CdSn2ZnO4 (Pmm2), at 3 GPa | r2SCAN+D3(BJ) | D(E) averaged from about 0.2 eV below to about 0.2 eV above EF: 0.106 states/eV per atom
TaYO4 (P-4m2) | PBE | enthalpy of formation: -3.06 eV/atom; vs measured: TaYO4 (M' monoclinic, P2/c): formation enthalpy = -2067 kJ/mol (powder, 298 K, oxide melt solution calorimetry with literature oxide enthalpies)
B2NP (P3m1), +1% biaxial strain in the (11-20) plane | GFN1-xTB (tight binding) | E_strained − E_unstrained: 3.134 meV per atom | average of the two in-plane principal stresses (tension taken as positive): 5.473 GPa
Zr5CaBa4O15 (Cmmm), +2% uniaxial strain along [001], other dimensions held | PBE | E_strained − E_unstrained: 5.088 meV per atom | uniaxial normal stress (compression negative): 5.280 GPa
PtTiTe4 (P2/m), at 4 GPa | PBE | net magnetic moment μ: 0.00 μ_B/atom
SnSrLi2S4 (I-42m), +2.4% uniaxial strain along [100], other dimensions held | PBE | average electron effective mass: 0.46 mₑ
Ir2Pt2GeSi3 (Pm), +3% uniaxial strain along [100], other dimensions held | PBEsol | D(E) averaged from about 0.2 eV below to about 0.2 eV above EF: 0.180 states/eV per atom | E_strained − E_unstrained: 15.00 meV per atom | uniaxial normal stress (compression negative): 10.64 GPa
Ga2SeS (P-6m2) | PBE+D3(BJ) (remark: without LO-TO splitting) | highest-frequency Γ mode without LO–TO splitting: 350 1/cm; vs measured: GaSe0.5S0.5 (alloy, layered hexagonal, P63/mmc): highest zone-centre phonon = 340 cm⁻¹ (Raman spectroscopy)
W2Ta4HfC7 (R3m), -0.75% biaxial strain in the (0001) plane | PET-OMat-S (machine-learned potential) | E_strained − E_unstrained: 2.160 meV per atom | average of the two in-plane principal stresses (tension taken as positive): -4.124 GPa
NiS (Fm-3m) | PBE | volume: 13.3 Å³ per atom; vs measured: NiS (R3m): volume = 14.02 Å³/atom (diffraction)
ZrHf2Cr3N6 (Amm2), at 12 GPa | PBE | net magnetic moment μ: 0.62 μ_B/atom
Zn2SeTe (P3m1), -1% biaxial strain in the (11-20) plane | Stillinger-Weber (force field) | E_strained − E_unstrained: 2.042 meV per atom | average of the two in-plane principal stresses (tension taken as positive): -1.288 GPa
double perovskite Pb2ScSbO6 | PBEsol | theoretical min. direct gap: 2.666 eV
Hf2Y2O7 (C2/m) | PBEsol | density: 6.118 g cm⁻³ | average nearest-neighbor distance: 2.009 Å | a-axis length: 6.858 Å | cell length b: 9.419 Å | lattice parameter c: 5.516 Å | conventional unit cell angle β: 99.85 deg
Ga6Mn6Mg (P6/mmm) | PBEsol | D(E) averaged from about 0.4 eV below to about 0.4 eV above EF: 1.044 states/eV per atom
Hf4CSb4 (I4/mmm) | SCAN (remark: doubtful: it includes the strain energy of another functional's geometry) | enthalpy of formation: 0.11 eV/atom
SnCuIn (I4/mmm) | PBE+D3(BJ) (remark: doubtful: it includes the strain energy of another functional's geometry) | enthalpy of formation: 0.10 eV/atom
TaRuCoPt (P4mm) | PBE | density: 15.27 g cm⁻³ | average nearest-neighbor distance: 2.623 Å | a-axis length: 3.225 Å | lattice parameter c: 5.603 Å | mean distance d_avg of the 14 nearest atoms from the Pt site: 2.852 Å
ordered AlP0.375As0.625 (P2), on the lattice of Ga8P3As5 | HSE06 | theoretical min. direct gap: 2.124 eV
Zn2CdMgS4 (Cm) | MACE-MPA-0 (machine-learned potential) | enthalpy of formation: -0.91 eV/atom
SnZn3O4 (P3m1) | AM05 (remark: without LO-TO splitting) | highest-frequency Γ mode without LO–TO splitting: 546 1/cm
WS2 (P63/mmc) | optB88-vdW (remark: without LO-TO splitting) | highest-frequency Γ mode without LO–TO splitting: 426 1/cm; vs measured: highest zone-centre phonon = 438.3 cm⁻¹ (powder, 300 K, infrared reflectance)
zincblende GaN | AM05+SOC (remark: without LO-TO splitting) | highest-frequency Γ mode without LO–TO splitting: 532 1/cm; vs measured: highest zone-centre phonon = 552 cm⁻¹
C14 Os2Zr | r²SCAN | a-axis length: 5.199 Å | lattice parameter c: 8.582 Å | density: 15.59 g cm⁻³ | average nearest-neighbor distance: 2.708 Å | shortest center-to-vertex distance in the Os coordination polyhedron: 2.508 Å | maximum distance from Os to its first-shell neighbors: 3.083 Å; vs measured: a = 5.219, c = 8.538 Å (C14)